First-principles data

Calculations on monoclinic Sr2FeSbO6 [P2_1/c] (temperature: 300) with Boltzmann equation in r²SCAN+U yield an average phonon linewidth-to-frequency ratio at 300 K from the Boltzmann transport equation with r2SCAN+U of 3.04 % and a coherence fraction κ_C/κ_L at 300 K (r2SCAN+U, BTE) of 19.62 %. Calculations on hexagonal Ti2SnN [P6_3/mmc] with r2SCAN yield an E_f of -1.16 eV/atom. With Boltzmann equation in r²SCAN, we obtain for Cd2ZnTe3 [Imm2] (temperature: 300, grain: 50) an orientation-averaged phonon thermal conductivity at 300 K from r²SCAN Boltzmann transport calculations of 4.94 W/(m·K), a minimum principal component of κ_ph(300 K) from the BTE at the r²SCAN level of 4.69 W/(m·K), a κ_L anisotropy (max/min) at 300 K from the r²SCAN phonon BTE of 1.11, a mean fractional phonon linewidth at T = 300 K from r²SCAN Boltzmann transport calculations of 1.70 %, a r2SCAN BTE coherent share of κ_lat at 300 K of 1.53 % and an isotropically averaged lattice contribution to the thermal conductivity for a crystallite size of 50 nm at 300 K (DFT, r2SCAN) of 1.9 W/(m·K). With r2SCAN, we obtain for cubic Cu7Ag [Fm-3m] a bulk modulus K of 152 GPa. Calculations on a (100)-oriented surface of orthorhombic Gd3Si2O8Br [Ima2] with r2SCAN (remark: perhaps lowered by a distortion) yield a surface energy of 1.00 J m⁻². Calculations on tetragonal SrTh2Te5 [I4/mcm] with r²SCAN+rVV10 yield a lattice thermal conductivity along the most conductive direction at 300 K (BTE, r2SCAN) of 0.70 W/(m·K). Calculations on tetragonal Ga2SnTe [I-42d] with r²SCAN+rVV10 yield a r2SCAN phonon thermal conductivity in the a direction at 300 K from Boltzmann transport theory of 9.73 W/(m·K), a lattice thermal conductivity along the b axis at 300 K (BTE, r2SCAN) of 9.73 W/(m·K), a c-axis lattice thermal conductivity at 300 K from the Boltzmann transport equation with r2SCAN of 8.45 W/(m·K), a cutoff MFP giving half of the total lattice thermal conductivity at 300 K by the BTE with the r2SCAN meta-GGA of 147.3 nm, a mean κ_lat at 300 K with no phonon–isotope scattering (r2SCAN phonon BTE) of 9.47 W/(m·K) and a τ_4ph⁻¹/τ_tot⁻¹ for heat-carrying modes (r2SCAN-BTE, T = 300 K) of 13.4 %. With r2SCAN, we obtain for a (10-10)-oriented surface of hexagonal BaPb3O4 [P-62c] a surface energy of 0.38 J m⁻². With strained cells' levels (r²SCAN, without spin-orbit coupling), we obtain for ε-In2S3 an electron deformation potential of 7.8 eV. Calculations on tetragonal Ir2AgGa [P4/mmm] with r2SCAN yield an E_f of 0.05 eV/atom. With r²SCAN+rVV10, we obtain for the (101) surface of CaBi2 [Cmcm] a surface energy of 0.66 J m⁻². Experiment gives TaSiAs (P4/nmm) a volume of 16.03 Å³/atom (diffraction). With r2SCAN, we obtain for tetragonal TaSiAs [P4/nmm] an average volume per atom of 16.1 Å³/atom. With r²SCAN+rVV10, we obtain for tetragonal ordered Mg0.75Cd0.25Te [P-4m2] a lattice thermal conductivity along the most conductive direction at 300 K (BTE, r2SCAN) of 6.60 W/(m·K). With r²SCAN with independent particles and r²SCANh's gap, we obtain for pseudocubic Si3P4 [P-43m] (gap: own, wavelength: 589, thickness: 500) a polarization anisotropy of the absorption onset of 0.00 eV, an α(589 nm) of 4.29 per μm, a theoretical maximum solar cell efficiency for a film 500 nm thick of 25.9 % and a high-frequency dielectric constant ε_∞ in the independent-particle approximation of 10.85. Calculations on monoclinic SiTeSe [P2_1/c] with r²SCAN+D4 yield a magnetic moment of 0.00 Bohr magnetons per atom. With HSE06, we obtain for orthorhombic OsAs4 [C222_1] a computed lowest direct bandgap of 1.39 eV. Calculations on a (010)-oriented surface of orthorhombic CrZn5 [Cmmm] with r2SCAN yield an E_vac − E_F of 4.35 eV. Calculations on triclinic Zn2Cr5(PO4)6 [P-1] with r²SCAN+U yield a density of 3.95 g cm⁻³ and an E_hull (compound itself excluded from the hull) of 0 meV atom⁻¹. Calculations on a (102)-oriented surface of orthorhombic NaIn2Ga [Pnma] with r²SCAN+rVV10 yield a surface energy of 0.57 J m⁻². Calculations on trigonal Cs3Nd(PO4)2 [P-3m1] with HSE06 (remark: 4f levels left out) yield a computed electronic band gap of 6.37 eV. Calculations on CuAu-I Ga0.5Al0.5As with an independent-particle absorption spectrum (r²SCAN, shifted to HSE06's gap) yield a computed blueshift of the optical absorption onset from the electronic band gap of 0.11 eV, a birefringence Δn at 589 nm of 0.020 and a refractive index at 589 nm of 3.45. Calculations on monoclinic ordered Tl3Te1.5S0.5 [C2/m] with r²SCAN+rVV10 yield a magnetic moment of 0.00 Bohr magnetons per atom. Calculations on rhombohedral In6TeO12 [R-3] with phonons at Γ and the response to a field (r²SCAN) yield a total (electronic + ionic) dielectric constant passed to AMSET of 14.7 and an effective polar optical phonon energy ħω_po of 56 meV. With r2SCAN, we obtain for monoclinic (CH8N5)(C4N5) [P2_1] a rigidity modulus of 4 GPa and a Young's modulus E of 11 GPa. Calculations on orthorhombic Ag4Bi2O5 [Pnna] (temperature: 300, mass of: O, mass: 1.0) with Boltzmann equation in r²SCAN, with O's mass set to 1 yield a coherence fraction κ_C/(κ_P + κ_C) at 300 K from r2SCAN BTE calculations with one element's mass modified of 35.57 %, a four-phonon contribution to the total scattering rate of heat-carrying phonons at 300 K with one element's mass modified (BTE, r2SCAN) of 15.7 %, a Λ_50 at 300 K (phonon BTE, r2SCAN, mass of one element changed) of 13.2 nm, a BTE-calculated LTC along the a axis at 300 K using r2SCAN with one element assigned a different mass of 1.19 W/(m·K), a κ_L along b at 300 K (r2SCAN, phonon BTE, modified mass for one element) of 0.82 W/(m·K) and a r²SCAN Boltzmann transport lattice thermal conductivity κ_lat along c at 300 K with an artificial mass for one element of 0.85 W/(m·K). With r²SCAN+U, we obtain for triclinic MgTa4VO12 [P1] a phonon mean free path at 50% cumulative lattice thermal conductivity at 300 K (BTE, r2SCAN+U) of 44.8 nm and a r2SCAN+U BTE 4ph share of heat-carrying phonon scattering at T = 300 K of 5.3 %. With r2SCAN, we obtain for monoclinic LiInW2O8 [C2/c] a magnetic moment of 0.00 Bohr magnetons per atom. With an optimally tuned hybrid (PBE-based), we obtain for tetragonal MgGeAs2 [I-42d] a SR exact-exchange weight from optimal tuning of 26.4 % and a WF spread Ω for the orbital used to tune the hybrid of 3.17 Å². Calculations on cubic Na3RhF6 [Fm-3m] with r²SCAN+rVV10 yield an average volume per atom of 13.5 Å³/atom. With r²SCAN's bands fitted to HSE06's (with spin-orbit coupling), we obtain for monoclinic Zn3SeS2 [Cc] a SOC-included HSE06 gap of the input bands of 2.84 eV. With r²SCAN+U, we obtain for orthorhombic CaMoO3 [Pnma] an E_hull (compound itself excluded from the hull) of -17 meV atom⁻¹. With r2SCAN, we obtain for rhombohedral BaRhCu2 [R3m] a density of 7.00 g cm⁻³, an E_hull (compound itself excluded from the hull) of -3 meV atom⁻¹, an E_coh of 3.94 eV/atom and a total density of states (TDOS) at E_F of 0.45 per eV per atom.